Computed values

When Ga1 O3 Sc1 (Cm) is calculated with LDA, the volume is 11 Å3/atom.
When Al1 In1 O3 (R3c) (lattice fixed to that of GaAlO3) is calculated with MS2, the calculated E_g (direct) is 3.189 eV.
We ran HSE06@PBE on Ag6 Br2 S1 Te1 (C2) and found that its calculated band gap E_g is 1.3 eV.
When Fe2 Ni8 Pd1 Pt1 (P2/m) (+1% isotropic strain within the (001) plane) is calculated with PBE, the unit-cell edge length a is 5.201 Å, the b is 3.640 Å, the c-axis lattice parameter is 8.052 Å, the mass density is 10.14 g/cm³, the average nearest-neighbor distance is 2.510 Å and the distance from nickel to the closest atom in its first coordination shell is 2.494 Å.
We ran revPBE on Na2Mn2PAs (P4mm) (spins alternating (110) planes) and found that its DOS near E_F (about ±0.4 eV) is 0.753 states/eV per atom and its largest atomic spin magnetic moment is 2.365 μ_B.
We ran LDA on RuNiGe2 (P21/m) (-1.2% biaxial strain in the (001) plane) and found that its volume is 14 Å3/atom.
We ran HSE06@PBE on W2SSe3 (P2/m) and found that its calculated E_g (direct) is 1.605 eV.
We ran WC on TiTaCo6 (P4/mmm) (+1.5% biaxial strain in the (100) plane) and found that its calculated band gap E_g is 0.0 eV.
When Fe2 Mn1 Pd4 Pt5 (Pmm2) (-1% [010] uniaxial strain) is calculated with PBEsol, the net magnetization is 1.1 Bohr magnetons per atom.
When Heusler FeCo2In (pressure: 3 GPa) is calculated with PBEsol (remark: doubtful), the DOS near E_F (about ±0.2 eV) is 0.319 states/eV per atom and the spin polarization ratio near the Fermi energy is 29.75 %.
We ran LDA on Ruddlesden-Popper Sr2TiO4 (I4/mmm) (+2% uniaxial strain along [100]) and found that its calculated band gap E_g is 2.0 eV. Experiment gives unstrained Sr2TiO4 (K2MgF4-type layered perovskite, I4/mmm) a band gap of 3.46 eV (powder, diffuse reflectance spectroscopy).
When Hf1 O6 Pb2 Sn1 (P4/mmm) is calculated with PBE, the unit-cell edge length a is 4.157 Å, the c-axis lattice parameter is 8.236 Å, the mass density is 9.421 g/cm³ and the average nearest-neighbor distance is 2.233 Å.
We ran PBEsol on ordered Hf0.75Zr0.25O2 (Amm2) (-1.5% isotropic strain within the (010) plane) and found that its volume is 11 Å3/atom.
We ran PBEsol on N3 Nb1 Ti2 (I4/mmm) and found that its DOS near E_F (about ±0.2 eV) is 0.419 states/eV per atom.
We ran r2SCAN+rVV10 on Fe3 Li3 O8 Te1 (R-3m) (ε = +1.6% along [0001], all other strain components zero) and found that its net magnetization is 0.9 Bohr magnetons per atom.
We ran SevenNet-l3i5 (machine-learned potential) on Th2Ag (I4/mcm) (on the lattice of Th2In) (remark: without LO-TO splitting) and found that its highest optical phonon frequency at Γ is 120 cm-1.
We ran PBE on BaYAgCuO5 (P4mm) (-0.5% biaxial strain in the (001) plane) and found that its volume is 14 Å3/atom.
We ran r2SCAN+rVV10 on ordered GeS0.25Se0.25Te0.5 (Pm) and found that its CBM effective mass is 0.22 m₀.
When GdCu5 (P6/mmm) (+1% uniaxial strain along [11-20]) is calculated with PBEsol, the unit-cell edge length a is 4.986 Å, the c-axis lattice parameter is 4.012 Å, the mass density is 9.069 g/cm³, the average nearest-neighbor distance is 2.536 Å, the distance from copper to the closest atom in its first coordination shell is 2.464 Å and the first-shell Cu bond distance (max.) is 2.519 Å. As measured, unstrained GdCu5 (P6/mmm) has a = 5.01, c = 4.12 Å (diffraction).
When KMgP (P4/nmm) is calculated with PBEsol, the volume is 25 Å3/atom.
When Ca1 O6 Pb1 Ru2 (P4/mmm) is calculated with MACE-MPA-0 (machine-learned potential), the softest optical mode frequency at q = 0 (negative if unstable) is -111.5 cm-1.
We ran SevenNet-l3i5 (machine-learned potential) on Nb1 O10 Ta2 V1 (Pm) (+1.5% [001] uniaxial strain) and found that its energy difference ΔE with respect to the unstrained lattice is 1.811 meV per atom and its σ (uniaxial, tension positive) is 2.773 GPa.
We ran SevenNet-0 (machine-learned potential) on ordered PdNiSi0.5Ge1.5 (Pm) (-3% isotropic strain within the (001) plane) and found that its volume is 15 Å3/atom.
We ran PBE on ordered Ga0.5Al0.5N (Pm) and found that its unit-cell edge length a is 5.142 Å, its b is 3.172 Å, its c-axis lattice parameter is 10.98 Å, its mass density is 4.625 g/cm³, its average nearest-neighbor distance is 1.919 Å and its conventional-cell β is 90.00 °.